DFT results

- Zr5Ti3Co2Ag6 (I4mm, no. 107): DFT (PBEsol) near-Fermi-level density of states (DOS, window half-width ≈ 0.4 eV) 1.090 states/eV per atom, spin polarization P close to the Fermi level 3.47 %, largest on-site spin moment 0.641 μB, mixing energy relative to Ti4CoAg3 and Zr4CoAg3 in the P4/mmm structure 4.215 meV per atom
- Mg5Bi (R32, no. 155), (10-10) surface, d_slab = 9.6 Å: TM (remark: doubtful: it includes the strain energy of another functional's geometry) surface energy 0.77 J/m2
- Ti2MoC2Si (P3m1), Ge substituting for Si (6-fold site), 1 in 8: DFT (PBEsol) (remark: doubtful: the cells may differ in a second way, such as a distortion that only some of them made, so their differences needn't come from the stated change) energy of substitution 0.12 eV
- WAs2 (C2/m, no. 12), selenium-on-tungsten substitution (SeW), site fraction 1/12: DFT-LDA (remark: doubtful: it includes the strain energy of another functional's geometry) energy of substitution 2.56 eV
- Ca2SnTe3 (P-3m1, no. 164), (11-20) surface, d_slab = 6.7 Å: r2SCAN meta-GGA ionisation energy 4.01 eV
- Co5Ge (Cmmm, no. 65), neutral interstitial oxygen atom (O_i), 36-atom simulation cell, Co-rich chemical potentials: DFT (PBEsol) formation energy 0.90 eV
- K7TaAs4 (Pmn21), neutral As vacancy (6-fold site), 24-atom cell, from the pure elements: SevenNet-l3i5 (machine-learned potential) formation energy 2.50 eV
- Pd4Te (P-42_1c, no. 114), (001) surface, d_slab = 8.6 Å: HSE06 hybrid DFT (remark: doubtful: it includes the strain energy of another functional's geometry) surface energy 1.20 J/m2
- LaScNiS3 (P2_1/m, no. 11), (010) surface, d_slab = 5.6 Å: DFT (PBEsol) surface energy 1.13 J/m2
- rutile MgF2, oxygen-on-fluorine substitution (OF), 6.25% O doping: DFT (PBEsol) total spin magnetic moment of the cell 1 μB, largest on-site spin moment 0.778 μB
- HgZn2S3 (P3m1), (11-20) surface, 7.8 Å film: r2SCAN+SOC (remark: doubtful: it includes the strain energy of another functional's geometry) surface energy 0.36 J/m2
- LaRh2P2 (I4/mmm, no. 139): DFT (PBEsol) bulk modulus 172 GPa
- NbNi4Al5 (P4/mmm, no. 123), neutral missing aluminum atom (VAl) (site 3 of 3), supercell size: 40 atoms: r2SCAN meta-GGA near-Fermi-level density of states (DOS, window half-width ≈ 0.4 eV) 0.459 states/eV per atom
- CoAsO4 (Pnc2, no. 30): HSE06 hybrid DFT calculated width of the largest electronic gap close to EF 3.413 eV, calculated E_LUMO − E_HOMO 3.413 eV
- Ca2Al2O5 (Fmmm), Ga substituting for Al (4-fold site), 1 in 8: r2SCAN meta-GGA energy of substitution 2.92 eV
- KScRu2O6 (Imm2, no. 44), (100) surface, d_slab = 8.4 Å: BEEF-vdW (remark: doubtful: the run may have ended in a false, metastable or unconverged electronic or spin state) near-Fermi-level density of states (DOS, window half-width ≈ 0.2 eV) 0.516 states/eV per atom, spin polarization P close to the Fermi level -12.51 %, largest on-site spin moment 1.398 μB
- ScAgZrS4 (Imma, no. 74): MGGAC directional harmonic mean hole mass ⟨1/mh*⟩⁻¹ 0.475 mₑ
- Ba2Cd (I4/mmm, no. 139), (110) surface, d_slab = 14.8 Å: r2SCAN+SOC E_vac − EF 2.48 eV
- In5Bi (R32, no. 155), (10-10) surface, d_slab = 6.6 Å: DFT (PBEsol) (remark: doubtful: the cells may differ in a second way, such as a distortion that only some of them made, so their differences needn't come from the stated change) surface energy 0.42 J/m2
- Te3Se8IO3 (P1), far pair: HSE06 hybrid DFT calculated width of the largest electronic gap close to EF 1.152 eV, calculated E_LUMO − E_HOMO 1.152 eV
- ZnAl3 (C2/m, no. 12): DFT (PBEsol) near-Fermi-level density of states (DOS, window half-width ≈ 0.2 eV) 0.366 states/eV per atom, average band velocity magnitude at EF 11.04 10⁵ m/s, Voigt–Reuss–Hill shear modulus 31.38 GPa, VRH Young's modulus 83.68 GPa, νH 0.333, speed of sound (longitudinal, polycrystalline) 5.701 km s⁻¹
- Ca4AuAg2 (R-3m, no. 166), neutral interstitial carbon atom (C_i), supercell size: 28 atoms: HSE06 hybrid DFT near-Fermi-level density of states (DOS, window half-width ≈ 0.4 eV) 0.498 states/eV per atom
- triclinic BiNbO4, platinum-on-bismuth substitution (PtBi) (7-fold site), 25% Pt doping: HSE06 hybrid DFT calculated width of the largest electronic gap close to EF 1.982 eV, calculated E_LUMO − E_HOMO 1.526 eV, total spin magnetic moment of the cell 1 μB, largest on-site spin moment 0.483 μB; vs expt.: BiNbO4 (P-1): optical gap 3.36 eV (at an unstated temperature, by diffuse reflectance, on a polycrystal)
- SrAuCuGe2 (I-4m2, no. 119), (100) surface, d_slab = 10.9 Å: r2SCAN meta-GGA E_vac − EF 3.93 eV
- VNbO4 (I4_1/a, no. 88), (001) surface, d_slab = 10.1 Å: r2SCAN meta-GGA mean distance to the closest neighbouring atom 1.901 angstrom, separation of the film's two opposite outermost atomic planes 9.815 angstrom, closest atom–atom distance 1.865 angstrom
- K2NaLiAg4I8 (P222, no. 16): HSE06 hybrid DFT (remark: doubtful: it includes the strain energy of another functional's geometry) mixing energy relative to KLiAg2I4 and KNaAg2I4 in the I222 structure 4.425 meV per atom
- ScNi2Zn10 (P-1, no. 2): HSE03 near-Fermi-level density of states (DOS, window half-width ≈ 0.4 eV) 0.343 states/eV per atom
- 1T-VS2: DFT (PBEsol) near-Fermi-level density of states (DOS, window half-width ≈ 0.4 eV) 0.613 states/eV per atom, spin polarization P close to the Fermi level 12.02 %, largest on-site spin moment 0.716 μB
- CoAl5 (I4/mcm, no. 140), neutral missing aluminum atom (VAl) (2-fold site), 24-atom simulation cell, Co-rich chemical potentials: HSE06 hybrid DFT (remark: doubtful: it includes the strain energy of another functional's geometry) formation energy 1.68 eV
- PbFCl-type BaFI, (100) surface, d_slab = 4.6 Å: r2SCAN meta-GGA ionisation energy 6.69 eV
- SrPt2Zn3 (P6/mmm), La substituting for Sr, 1 in 6: r2SCAN meta-GGA energy of substitution -0.54 eV
- CsCdTlCl6 (P312, no. 149): SCAN+rVV10 (remark: doubtful: it includes the strain energy of another functional's geometry) formation energy per atom -1.37 eV/atom